Simulation summary

PBEsol run on Rb4AuBr2Cl (#10) (remark: without LO-TO splitting) finished: highest-frequency Γ mode without LO–TO splitting = 108 cm^-1
PBEsol+D3(BJ) run on C3IN (P21/m) (remark: doubtful: it relaxed to a cell whose proportions differ from the given one's by over 8%; without LO-TO splitting) finished: highest-frequency Γ mode without LO–TO splitting = 2248 cm^-1
HISS run on ordered Zr2Ge0.5Si0.5 (#97) (remark: without LO-TO splitting) finished: highest-frequency Γ mode without LO–TO splitting = 332 cm^-1
MACE-MPA-0 (machine-learned potential) run on Ba2CuO3 (Immm), +1.5% biaxial strain in the (001) plane, other dimensions held (remark: without LO-TO splitting) finished: highest-frequency Γ mode without LO–TO splitting = 437 cm^-1
r2SCAN run on Li3Cl2At (#44) (remark: without LO-TO splitting) finished: highest-frequency Γ mode without LO–TO splitting = 376 cm^-1
r2SCAN run on PdNi2AgIn2 (Cmmm) (remark: without LO-TO splitting) finished: highest-frequency Γ mode without LO–TO splitting = 241 cm^-1
r2SCAN run on ScInAl2N4 (P2/m) (remark: without LO-TO splitting) finished: highest-frequency Γ mode without LO–TO splitting = 680 cm^-1
r²SCAN+D3(BJ) run on Zr3S2Se4 (P-3m1), +2% biaxial strain in the (0001) plane (remark: without LO-TO splitting) finished: highest-frequency Γ mode without LO–TO splitting = 312 cm^-1
r2SCAN run on KF (#225) (remark: without LO-TO splitting) finished: highest-frequency Γ mode without LO–TO splitting = 197 cm^-1 [observed: highest zone-centre phonon 185.8 cm⁻¹]
PET-OMat-S (machine-learned potential) run on half-Heusler ScPdSb (#216) (remark: without LO-TO splitting) finished: highest-frequency Γ mode without LO–TO splitting = 210 cm^-1
HSE06 run on V5Cr (P4/mmm) (remark: without LO-TO splitting) finished: highest-frequency Γ mode without LO–TO splitting = 290 cm^-1
GFN1-xTB (tight binding) run on AlB4N5 (#44) (remark: without LO-TO splitting) finished: highest-frequency Γ mode without LO–TO splitting = 1049 cm^-1
PBEsol run on RbZnInBr6 (#149) (remark: without LO-TO splitting) finished: highest-frequency Γ mode without LO–TO splitting = 194 cm^-1
WC run on Sr2CN2F2 (#164) (remark: without LO-TO splitting) finished: highest-frequency Γ mode without LO–TO splitting = 2119 cm^-1
LDA run on Li2TiF6 (#225) (remark: without LO-TO splitting) finished: highest-frequency Γ mode without LO–TO splitting = 659 cm^-1
PBEsol run on Nb2Pd (#140) (remark: without LO-TO splitting) finished: highest-frequency Γ mode without LO–TO splitting = 308 cm^-1
PBE0 run on LiFeO6Cl (#149) (remark: without LO-TO splitting) finished: highest-frequency Γ mode without LO–TO splitting = 848 cm^-1
PET-OMAD-S (machine-learned potential) run on Ti2AgZnGa2 (#187), at 12 GPa (remark: without LO-TO splitting) finished: highest-frequency Γ mode without LO–TO splitting = 289 cm^-1
HSE06 run on Sc3CoNi2 (P4/mmm) (remark: doubtful; without LO-TO splitting) finished: highest-frequency Γ mode without LO–TO splitting = 259 cm^-1
HSE06 run on Zr2RuAl3 (#166) (remark: without LO-TO splitting) finished: highest-frequency Γ mode without LO–TO splitting = 459 cm^-1
HSE06 run on MgPb5SSe5 (#10), (001) in-plane biaxial strain of +3% (remark: without LO-TO splitting) finished: highest-frequency Γ mode without LO–TO splitting = 206 cm^-1
HSE06 run on NiAuSn (#139) (remark: without LO-TO splitting) finished: highest-frequency Γ mode without LO–TO splitting = 198 cm^-1
PET-OMAD-S (machine-learned potential) run on Cu3NbS2Te2 (Cmm2) (remark: without LO-TO splitting) finished: highest-frequency Γ mode without LO–TO splitting = 403 cm^-1
PBEsol run on ZrCu2Hg (#225) (remark: without LO-TO splitting) finished: highest-frequency Γ mode without LO–TO splitting = 204 cm^-1